{"compound": "TiHf₂Se₃Te₃", "space_group": "P3m1", "system": "at p = 2 GPa", "method": "HSE06+D3(BJ)", "calculated energy gap [eV]": 0.00}
{"compound": "GaBiAg₂Se₄", "space_group": "I4̄", "method": "r2SCAN", "frequency of the lowest Γ-point optical mode (negative values denote imaginary frequencies) [cm⁻¹]": 14.48}
{"compound": "AlGaTe₂Se", "space_group": "Cc", "method": "HSE06", "ρ [g/cm³]": 4.682, "average nearest-neighbor distance [Å]": 2.465, "unit-cell parameter a [Å]": 12.53, "cell parameter along the b axis [Å]": 7.122, "length of lattice vector c [Å]": 7.974, "angle between the a and c axes of the conventional cell [°]": 120.8}
{"compound": "ordered Si₀.₅Ge₀.₁₂₅Sn₀.₃₇₅", "space_group": "R3m", "method": "PET-OMAD-S (machine-learned potential)", "remark": "without LO-TO splitting", "highest-frequency Γ mode without LO–TO splitting [cm⁻¹]": 445}
{"compound": "RuTa₃", "space_group": "Fm3̄m", "method": "PET-OMAD-S (machine-learned potential)", "mean atomic volume [A^3/atom]": 16.4}
{"compound": "Li₃As", "space_group": "Pm3̄n", "observed": "Li3As (P63/mmc): volume 16.27 Å³/atom (diffraction)", "method": "r2SCAN", "mean atomic volume [A^3/atom]": 14.6}
{"compound": "Ag₂Y₃Sc", "space_group": "P4/mmm", "method": "r2SCAN", "mean atomic volume [A^3/atom]": 25.6}
{"compound": "Cd4Zn2SeS3Te2", "space_group": "C2", "system": "-3% biaxial strain in the (001) plane", "method": "Stillinger-Weber (force field)", "total energy per atom referenced to zero strain [meV/atom]": 13.16, "⟨σ∥⟩ (tension positive) [GPa]": -2.792}
{"compound": "RhSrO₆I", "space_group": "P312", "method": "PBEsol", "static k value": 10.4}
{"compound": "AuPd₂V", "space_group": "P4/mmm", "method": "PBEsol", "bulk modulus K [GPa]": 199}
{"compound": "AlGaPSb", "space_group": "Pmm2", "system": "+3% (010) biaxial strain, out-of-plane dimension fixed", "method": "MS2", "calculated Eg (direct) [eV]": 0.412}
{"compound": "Ge₄Sn₂S₄TeSe", "space_group": "Cm", "method": "PET-MAD-S 1.6 (machine-learned potential)", "remark": "doubtful: it relaxed to a cell whose proportions differ from the given one's by over 8%; without LO-TO splitting", "highest-frequency Γ mode without LO–TO splitting [cm⁻¹]": 269}
{"compound": "TaHfGe", "space_group": "Fmmm", "method": "mBEEF", "formation energy from the elements [eV/atom]": -0.50}
{"compound": "NiAs-type ScTe", "method": "AM05", "remark": "doubtful", "average electron speed at the Fermi level [10⁵ m/s]": 2.961}
{"compound": "L12 Pt3Sn", "space_group": "Pm-3m", "system": "+2% biaxial strain in the (001) plane, other dimensions held", "method": "r2SCAN", "frequency of the lowest Γ-point optical mode (negative values denote imaginary frequencies) [cm⁻¹]": 69.34}
{"compound": "Ti₂In₂O₇", "space_group": "C2/m", "method": "HSE06", "unit-cell parameter a [Å]": 6.466, "cell parameter along the b axis [Å]": 9.074, "length of lattice vector c [Å]": 5.202, "ρ [g/cm³]": 4.844, "average nearest-neighbor distance [Å]": 1.876, "angle between the a and c axes of the conventional cell [°]": 100.8}
{"compound": "Mn₄BC", "space_group": "I422", "method": "r2SCAN", "average DOS within approximately ±0.2 eV of the Fermi level [states/eV per atom]": 1.079}
{"compound": "B₂PSb", "space_group": "R3m", "method": "PET-OMat-S (machine-learned potential)", "mean atomic volume [A^3/atom]": 15.0}
{"compound": "PtNiF₆", "space_group": "R3̄", "observed": "volume 12.00 Å³/atom (diffraction)", "method": "optPBE-vdW", "mean atomic volume [A^3/atom]": 12.2}
{"compound": "Ni₃PdCo₂As₃", "space_group": "Amm2", "method": "PBEsol+DMFT", "largest persistent d-electron local moment in the paramagnet [μ_B]": 0.176, "largest equal-time local magnetic moment of any d shell [μ_B]": 1.428, "quasiparticle mass enhancement": 1.381}
{"compound": "SnTiZrS₆", "space_group": "Cm", "method": "HSE06+D3(BJ)", "me* [m_0]": 0.57}
{"compound": "CoAgP", "space_group": "P4/nmm", "method": "PBEsol", "mean atomic volume [A^3/atom]": 13.5}
{"compound": "AlB", "space_group": "R-3m", "method": "PBEsol", "remark": "without LO-TO splitting", "highest-frequency Γ mode without LO–TO splitting [cm⁻¹]": 997}
{"compound": "B₂NP", "space_group": "P3m1", "system": "+2% (101̄0) biaxial strain", "method": "HSE06", "length of lattice vector c [Å]": 4.939, "ρ [g/cm³]": 3.086, "average nearest-neighbor distance [Å]": 1.694, "smallest first-neighbour distance of nitrogen [Å]": 1.614, "longest N bond length in the first coordination shell [Å]": 1.767, "lattice strain Δd/d0 of the (101̄0) planes [%]": -0.565}
{"compound": "Ni₂LaPC", "space_group": "Cmcm", "method": "HSE06", "mean atomic volume [A^3/atom]": 14.0}
{"compound": "Li₄Cs₄Te₃S", "space_group": "I4mm", "method": "PET-MAD-S 1.6 (machine-learned potential)", "G_Hill [GPa]": 10.42, "Young's modulus (Voigt–Reuss–Hill average) [GPa]": 25.59, "second-order elastic constant C11 [GPa]": 38.84, "second-order elastic constant C12 [GPa]": 0.18, "second-order elastic constant C13 [GPa]": 9.54, "second-order elastic constant C33 [GPa]": 25.33}
{"compound": "Ga2AlN3", "space_group": "I-4m2", "system": "at 7.5 GPa", "observed": "Ga2AlN3 (alloy, P63mc): band gap 4.09 eV (film, photoluminescence peak)", "method": "B3LYP", "calculated Eg (direct) [eV]": 4.486}
{"compound": "Cu2CdGeS2Se2", "space_group": "Fmm2", "method": "r2SCAN", "remark": "without LO-TO splitting", "highest-frequency Γ mode without LO–TO splitting [cm⁻¹]": 340}
{"compound": "GaInYSc", "space_group": "P4mm", "system": "at the lattice parameters of LaYInGa", "method": "HSE06", "average DOS within approximately ±0.2 eV of the Fermi level [states/eV per atom]": 0.547, "average electron speed at the Fermi level [10⁵ m/s]": 5.155}
{"compound": "Hf₂NbTa₃C₆", "space_group": "P3m1", "method": "LDA", "formation energy from the elements [eV/atom]": -0.80}
{"compound": "wurtzite InP", "observed": "InP (P63mc): band gap 1.42 eV (nanostructure, 300 K, photoluminescence)", "method": "HSE06", "calculated energy gap [eV]": 1.45}
{"compound": "SnGeSb₂S₅", "space_group": "R3m", "method": "optB88-vdW", "mean atomic volume [A^3/atom]": 25.1}